First-principles data

Q: What does PET-OMat-S (machine-learned potential) give for forsterite (Mg2SiO4) (Pnma) (-4.5% uniaxial strain along [100])?
A: The volume is 10.4 Å³/atom.
When unstrained Mg2SiO4 (Pnma) is measured, the volume is 10.37 Å³/atom (295 K, diffraction).

Task: estimate the DFT-PBEsol result for TaRuN2 (#174).
Answer: volume 10.8 Å³/atom

Task: estimate the DFT-PBEsol result for Li2AuGe (#216) (uniaxial strain ε = +1.6% along [001]).
Answer: volume 14.5 Å³/atom
Experimentally, unstrained Li2AuGe (F-43m) has a volume of 14.68 Å³/atom (diffraction).

Q: What does DFT-PBE give for tetragonal La2CoO4 (I4/mmm)?
A: The volume is 13.4 Å³/atom.
Experimentally, La2CoO4 (Cmce) has a volume of 13.50 Å³/atom (diffraction).

Task: estimate the PET-MAD-S 1.6+D3(BJ) (machine-learned potential) result for AlB3P4 (#44) (remark: doubtful: it relaxed to a cell whose proportions differ from the given one's by over 8%).
Answer: volume 18.8 Å³/atom

Q: What does DFT (r2SCAN) give for Al2O3 (#115)?
A: The volume is 10.1 Å³/atom.
As measured, Al2O3 (R-3c) has a volume of 8.50 Å³/atom (diffraction).

Q: What does PET-OMat-S+D3(BJ) (machine-learned potential) give for beta-quartz GeO2 (#180) (under 4 GPa)?
A: The volume is 15.8 Å³/atom.
As measured, GeO2 (P42/mnm) at ambient pressure has a volume of 9.23 Å³/atom (diffraction).

Q: What does PET-OMat-S (machine-learned potential) give for WMoN3F3 (#8)?
A: The volume is 16.1 Å³/atom.